Simulation summary

Formula; Space group; System; Method; Remark; Calculated direct band gap [eV]; experiment
AlGaMgO4; No. 160; -; DFT-PBE; -; 2.773; -
Cu3NbSe2S2; No. 35; +1% biaxial strain in the (001) plane; DFT-HSE06; -; 2.865; -
Cd6S2SeTe3; No. 8; +2% biaxial strain in the (001) plane; DFT-PBE; -; 0.648; -
BiSbSe3; -; two-dimensional (2D) nanosheet; DFT-r2SCAN; -; 1.270; -
Ge3Si3N8; No. 6; -; HSE06@PBE; -; 4.509; -
NaOH; Pbcm; -; DFT-PBEsol; -; 3.361; -
silicon dioxide; No. 63; +0.5% biaxial strain in the (100) plane; HSE06@PBE; -; 7.236; unstrained SiO2 (P42/mnm): optical gap = 8.75 eV (single crystal, 290 K, optical absorption threshold)
LaYAl2O6; No. 155; +1% uniaxial strain along [0001]; TPSS; -; 4.760; -
SnPbTe2; -; two-dimensional (2D) nanosheet; GLLB-SC; -; 1.438; -
α-GeTe; R3m; +2% biaxial strain in the (0001) plane, other dimensions held; GW (G₀W₀@PBE); -; 0.629; -
Sr2CaF6; No. 71; -; r²SCAN0; -; 10.36; -
Si3Ge5; P3m1; -; DFT-PBE; -; 0.326; -
lithium hydrogen sulfide; No. 26; -; HSE06@PBE; -; 4.619; -
GeSi4C5; No. 119; +2.4% biaxial strain in the (001) plane, other dimensions held; PBE+D3(BJ); -; 1.581; -
WMoSe2Te2; No. 156; -; DFT-HSE06; -; 1.639; -
Ru2GaP; No. 4; -1% uniaxial strain along [001]; r²SCANh; doubtful: the step to a band edge, which was taken from another method's bands, may not hold here; 0.563; -